Compound, Space group, Case, Functional, Remark, Result, measured
KBaYWO6, F-43m, -, PBEsol, doubtful, hole eff. mass (directional harmonic avg.) 1.617 m0, -
Ni4CuAgAl6, C2/m, -, HSE06, -, cell volume per atom 13 Å³/atom, -
InGa3Al2As6, "Pmm2, No. 25", -, r2SCAN, -, lowest zone-center optical phonon frequency (negative if imaginary) 52.32 cm^-1; direction-averaged lattice contribution to the thermal conductivity at 300 K 21.54 W/(m·K); orientation-averaged phonon thermal conductivity at 300 K for isotopically pure material 21.75 W/(m·K), -
Ru3CN2, "Amm2, No. 38", at the lattice parameters of Ta3CN2, PBEsol, without LO-TO splitting, ω_max(Γ) 657 cm^-1, -
BeO, P42/mnm, -, PBEsol+D3(BJ), -, cell volume per atom 7 Å³/atom, volume 6.97 Å³/atom (diffraction)
SnPbGe3Si3, "Pm, No. 6", "biaxially strained by +2% in the (001) plane, cell otherwise fixed", HSE06, -, average DOS within approximately ±0.2 eV of the Fermi level 0.023 states/eV per atom; elastic strain energy 9.870 meV atom⁻¹; average in-plane stress (σ_xx + σ_yy)/2 (tensile > 0) 3.027 GPa, -
Sc3Ru2Ni, "P4/mmm, No. 123", -, SevenNet-l3i5 (machine-learned potential), -, cell volume per atom 16 Å³/atom, -
Ti2Zn2NiCuAl2, P-4m2, -, PBEsol, -, average DOS within approximately ±0.2 eV of the Fermi level 0.501 states/eV per atom; isotropic shear modulus μ (Hill approximation) 54.51 GPa; aggregate Young's modulus Y (VRH) 144.7 GPa; elastic stiffness constant C11 239.7 GPa; elastic stiffness constant C12 55.73 GPa; elastic stiffness constant C13 122.8 GPa, -
CsRb3Tl2In2Te4, Pm, -, PBEsol, -, average electronic part of the relative permittivity 7.426; directionally averaged long-wavelength refractive index 2.725, -
MgCdSSe, "R3m, No. 160", (0001) plane strained biaxially by -1.5%, PET-OMAD-S (machine-learned potential), -, cell volume per atom 25 Å³/atom, -
Al2PbBr6, R3, -, LDA, -, ΔE_f -1.2 eV/atom, -
SrCaZn2Cl8, "I-4, No. 82", under +3.6% shear between [001] and [110], r2SCAN, -, average nearest-neighbor distance ⟨d_NN⟩ 2.387 Å; shortest Ca–neighbor distance in the first coordination shell 2.842 Å; distance from Ca to its farthest first-shell neighbor 3.065 Å, -
GaAl2N2Sb, "Cm, No. 8", -, r2SCAN, -, ΔE_f -0.6 eV/atom, -
Sn4S7Te, "Pm, No. 6", -, vdW-DF3-opt1, -, ΔE_f -0.5 eV/atom, -
Ni3Sn4, C2/m, at 20 GPa, HSE06, -, average DOS within approximately ±0.2 eV of the Fermi level 0.245 states/eV per atom, -
Sc3SnO, Pm-3m, -, LDA, -, cell volume per atom 16 Å³/atom, -
Nb2O2I3Br, "P1, No. 1", -, r2SCAN+D3(BJ)-ATM, -, cell volume per atom 26 Å³/atom, -
Ga5NP4, "I-4, No. 82", -, PBEsol, -, elastic stiffness constant C13 71.74 GPa; elastic stiffness constant C33 151.8 GPa; elastic stiffness constant C44 76.02 GPa; ν_VRH 0.250; empirical Vickers hardness estimate 8.879 GPa; isotropic aggregate V_P 6.268 km s⁻¹, -
SnCd3SSe3, "R3m, No. 160", under 1.5 GPa, rev-vdW-DF2, -, computed E_gap 0.0 eV, -
RhCu4Al5, "P4/mmm, No. 123", -, LAK, -, average DOS within approximately ±0.2 eV of the Fermi level 0.309 states/eV per atom, -
CdGeAs2, I-42d, on the lattice of ZnGeAs2, HSE06, -, computed E_g^dir 1.290 eV, unstrained CdGeAs2 (I-42d): band gap 0.53 eV (0 K)
Ba2AgCuTe2F2, "P-4m2, No. 115", under 4 GPa, r2SCAN, -, volumetric strain -7.015 %, -
VMo2, Cmcm, -, r2SCAN, -, theoretical density 9.079 g/cm³; average nearest-neighbor distance ⟨d_NN⟩ 2.665 Å; lattice parameter a 4.358 Å; unit-cell edge length b 13.14 Å; cell parameter along the c axis 3.102 Å; mean distance between the vanadium site and the 8 closest atoms 2.676 Å, -
KLi2As, "R3m, No. 160", -, PBEsol on HSE06 bands with spin–orbit coupling, -, "orientation-averaged electron mobility at 300 K 156.9 cm² V⁻¹ s⁻¹; μ_e in the basal plane at 300 K 140.2 cm² V⁻¹ s⁻¹; μ_n (∥ c, T = 300 K) 190.3 cm² V⁻¹ s⁻¹; μ_h (300 K, directional average) 26.84 cm² V⁻¹ s⁻¹; hole mobility within the (001) plane at 300 K 39.29 cm² V⁻¹ s⁻¹; c-axis μ_p at 300 K 1.959 cm² V⁻¹ s⁻¹", -
AlNb2B6, "P6/mmm, No. 191", at the lattice parameters of MgNb2B6, r2SCAN, -, average nearest-neighbor distance ⟨d_NN⟩ 1.986 Å; mean distance between the aluminum site and the 12 closest atoms 2.430 Å, -
AsSeI, "P21/m, No. 11", -, MACE-MPA-0+D3(BJ) (machine-learned potential), -, isotropic shear modulus μ (Hill approximation) 10.67 GPa; aggregate Young's modulus Y (VRH) 28.25 GPa; ν_VRH 0.324, -
SrMgCu2Zn2, "P-3m1, No. 164", -, HSE06, -, ΔE_f -0.2 eV/atom, -
TiZr2MoN4, "P3m1, No. 156", -, PBEsol, -, computed E_gap 0.0 eV, -
Sb2Se2ICl, "C2/m, No. 12", -, rVV10, -, ΔE_f -0.5 eV/atom, -
ScGa2AlN4, P-4m2, -2% biaxial strain in the (110) plane, PBE0, -, computed E_gap 4.3 eV, -
CuAuBi3, "P21/m, No. 11", -, PET-OMat-S (machine-learned potential), -, cell volume per atom 26 Å³/atom, -
BaCuIn, "P-6m2, No. 187", -, HSE06, -, bulk modulus B_0 33 GPa, -